DFT results

Calculations on cubic LiTaCoGa (F-43m, no. 216) with HSE06 yield a calculated least direct gap of 2.03 eV and a calculated band gap with spin-orbit coupling of 1.44 eV.
With r2SCAN, we obtain for Y2ScH3O3 (Imm2) a calculated least direct gap of 3.87 eV.
When CdTiO3 (Pnma) is measured, the band gap is 2.8 eV (powder, diffuse reflectance) and the density is 6.5 g/cm³ (orthorhombic, 298 K). With HSE06, we obtain for orthorhombic CdTiO3 (cadmium metatitanate) (Pnma, no. 62) a calculated least direct gap of 3.75 eV, a density of 6.35 g/cm³ and an energy above competing phases of 41 meV/atom.
With HSE06, we obtain for rhombohedral Tl3Er7In6O24 (R-3, no. 148) (remark: 4f levels left out) a calculated least direct gap of 2.65 eV and a calculated band gap with spin-orbit coupling of 2.64 eV.